## FeMnSSe (R3m)
DFT (PBEsol) results
volume: 14 Å³ per atom

## Al1 Ti1 W1 (P-6m2)
PET-OMat-S (machine-learned potential) results
volume: 16 Å³ per atom

## Ta (Im-3m)
DFT (PBEsol) results
volume: 18 Å³ per atom
observed: volume 18.01 Å³/atom (diffraction)

## rock salt indium phosphide (Fm-3m)
DFT (PBEsol) results
volume: 20 Å³ per atom
observed: InP (F-43m): volume 25.41 Å³/atom (diffraction)

## C5 Si4 Sn1 (P3m1), uniaxial strain ∥ [1-100]: +2%
DFT (PBEsol) results
volume: 12 Å³ per atom

## Br2 Cl4 Cs2 Ge1 Sn1 (I4/mmm)
rev-vdW-DF2 results
volume: 34 Å³ per atom

## HfZr2S3Se3 (P3m1), -4.5% uniaxial strain along [11-20]
PET-MAD-S 1.6+D3(BJ) (machine-learned potential) results
volume: 23 Å³ per atom

## Cu1 S1 Sc1 Te1 (Pmm2), uniaxial strain ∥ [001]: -2%
DFT (PBEsol) results
volume: 20 Å³ per atom

## BiAlSe3 (R3c)
PBE+D3(BJ) results
volume: 25 Å³ per atom

## Sb1 Te3 (R3m)
PET-MAD-S 1.6 (machine-learned potential) results
volume: 32 Å³ per atom

## Al2 C3 Hf5 (R-3m)
PET-OMat-S (machine-learned potential) results
volume: 16 Å³ per atom

## Cr6 O12 Re1 (R-3)
PBE+U results
volume: 11 Å³ per atom

## D023 zirconium trialuminide
r2SCAN meta-GGA results
volume: 17 Å³ per atom
observed: volume 17.26 Å³/atom (diffraction)

## InGaCuO4 (R3m)
DFT (PBE) results
volume: 12 Å³ per atom

## In2GaAlO6 (R3), -2.4% uniaxial strain along [1-100]
DFT (PBE) results
volume: 11 Å³ per atom

## strontium aluminum tantalate (P4/mmm)
PET-OMat-S (machine-learned potential) results
volume: 12 Å³ per atom

## w-boron nitride
non-SCC DFTB (tight binding) results
volume: 6 Å³ per atom
observed: BN (F-43m): volume 5.91 Å³/atom (diffraction)

## As1 Sb1 Si1 Zn1 (R3m), (0001) biaxial strain, ε = +1%
DFT (PBE) results
volume: 26 Å³ per atom

## Ag3 Ga4 (Amm2)
DFT (PBEsol) results
volume: 17 Å³ per atom

## C2 Si1 Ti1 (R3m)
PET-OMat-S+D3(BJ) (machine-learned potential) results
volume: 12 Å³ per atom

## Ge3 O6 S1 (Cmcm), pressure: 2 GPa
rev-vdW-DF2 results
volume: 14 Å³ per atom

## Mg5HgTe6 (P3m1)
PET-OMat-S (machine-learned potential) results
volume: 35 Å³ per atom

## Ta1 W1 (Cmmm)
r2SCAN meta-GGA results
volume: 17 Å³ per atom

## Dy1 Ni2 Si2 (I4/mmm)
DFT (PBEsol) results
volume: 15 Å³ per atom